First-principles data

r²SCAN+U gives La₂NiTiO₆ (space group #148) a theoretical min. direct gap of 3.47 eV.
DFT-r2SCAN gives YPaPt2 (space group Fm-3m) a volume of 21.6 Å³ per atom.
DFT-r2SCAN gives Cs₄Mn₃V₄O₁₅ (space group #12) a site magnetic moment (max.) of 4.20 Bohr magnetons, a μ_0M_s of 0.00 T and an energy of the lowest non-ferromagnetic order relative to the ferromagnetic state of -6 meV per magnetic atom.
r²SCAN+rVV10 gives LiGeI₃ (space group #156) a theoretical band gap of the free-standing monolayer of 1.62 eV.
the RPA on the volume (on PBEsol's orbitals) gives Cs2CdSnPo4 (space group I-42m) a V_RPA of 40.96 Å³ per atom.
DFT-r2SCAN predicts that BaAgSb (space group P-6m2) has a theoretical bandgap energy of 0.32 eV.
DFT-HSE06 predicts that BaAg2S2 (space group P-3m1) has a theoretical min. direct gap of 1.97 eV, a mass density of 5.72 g/cm3 and a signed distance to the hull of all other phases (positive above) of 25 meV atom⁻¹.
r²SCANh gives Li₄AuCl₅ (space group #162) a theoretical min. direct gap of 3.60 eV, a theoretical band gap in the presence of spin-orbit coupling of 3.36 eV, a mass density of 3.66 g/cm3 and a signed distance to the hull of all other phases (positive above) of 12 meV atom⁻¹.
DFT-r2SCAN gives Fe₂V₂O₇ (space group #2) a volume of 10.1 Å³ per atom.
DFT-r2SCAN predicts that ZnFe₂Cr₃O₈ (space group #166) has a theoretical bandgap energy of 0.00 eV.
DFT-r2SCAN gives Sr4Fe3CrO8 (space group I4/mmm) a mass density of 5.30 g/cm3, a signed distance to the hull of all other phases (positive above) of 88 meV atom⁻¹, a cohesive energy of 5.27 eV atom⁻¹ and a density of states at the Fermi level of 0.03 per eV per atom.
r²SCAN+D4 gives NbOCl₃ (space group #102) a total magnetic moment per atom of 0.00 μB/atom.
r²SCAN+rVV10 predicts that Li2GeTcO5 (space group P4/nmm) has a theoretical min. direct gap of 1.90 eV.
DFT-r2SCAN predicts that H₅As₃O₁₀ (space group #1) has a heat of formation of -1.13 eV atom⁻¹. Measurements on (As2O5)3(H2O)5 (phase not stated) find a formation enthalpy of -4248.4 kJ/mol (298 K).
r²SCAN+U+rVV10 predicts that RbFeCl₄ (space group #4) has a volume of 28.7 Å³ per atom. Experiment gives RbFeCl4 (Pnma) a volume of 31.08 Å³/atom (293 K, diffraction).
DFT-r2SCAN predicts that EuCuBi (space group #194) has a theoretical bandgap energy of 0.00 eV. Experiment gives it a band gap of 0 eV (hexagonal ZrBeSi-type, metallic, no gap).
DFT-PBE predicts that Hf₂TiO₆ (space group #15) has a volume of 11.7 Å³ per atom.
r²SCAN+rVV10 predicts that HfOS (space group #198) has a volume of 15.1 Å³ per atom.
r²SCAN+U gives Na₂FeO₄ (space group #63) a mass density of 2.94 g/cm3 and a signed distance to the hull of all other phases (positive above) of 127 meV atom⁻¹.
DFT-r2SCAN gives Co₂AsO₆ (space group #12) (element: Li) an average Li insertion potential of 4.48 V and a theoretical specific capacity for lithium insertion of 91 mAh/g.
r²SCAN+D3 predicts that LuSb3F12 (space group Cm) has a theoretical bandgap energy of 5.20 eV.
DFT-r2SCAN predicts that Ti₂BeAl₄Si (space group #123) has a B0 of 120 GPa.
r²SCAN+U+rVV10 gives Cs₂CrGeCl₆ (space group #139) a heat of formation of -1.64 eV atom⁻¹.
r²SCAN+D4 predicts that PtTeCl (space group #14) (ISPIN = 1) has a volume of 25.8 Å³ per atom.
PBEsol, at 300 K with vibrations predicts that Y3Sc2Al5B20 (space group Cmmm) has a PBEsol volume at 300 K including vibrational effects of 9.83 Å³ per atom.
DFT-HSE06 gives Rb₂AuRhCl₆ (space group #225) a theoretical bandgap energy of 1.03 eV.
the Bethe-Salpeter equation (on r²SCAN's bands) predicts that LiYSiSe₄ (space group #4) has a Bethe-Salpeter binding energy Eb of the first singlet exciton of 0.400 eV, an offset above S1 of the lowest singlet exciton that is not optically dark of 70 meV and an energy of the lowest singlet exciton relative to the lowest triplet of 27.9 meV.
DFT-r2SCAN predicts that ordered PbBr₀.₅Cl₁.₅ (space group #31) has an electronic contribution to the dielectric constant from r2SCAN of 4.80.
DFT-r2SCAN gives LiNi₂Be (space group #225) a volume of 9.3 Å³ per atom.
DFT-r2SCAN predicts that LaNb₂VO₆ (space group #38) has a mass density of 6.02 g/cm3, a signed distance to the hull of all other phases (positive above) of 24 meV atom⁻¹ and a cohesive energy of 6.81 eV atom⁻¹.
r²SCAN with spin-orbit coupling, self-consistent gives Pt₂MnAl (space group #123) a K (self-consistent r2SCAN+SOC) of -2.24 MJ/m³ and a magnetocrystalline anisotropy energy per magnetic site in r2SCAN with self-consistent spin-orbit coupling of -0.813 meV.
DFT-r2SCAN predicts that BaRh₂O₄ (space group #11) has a volume of 14.3 Å³ per atom.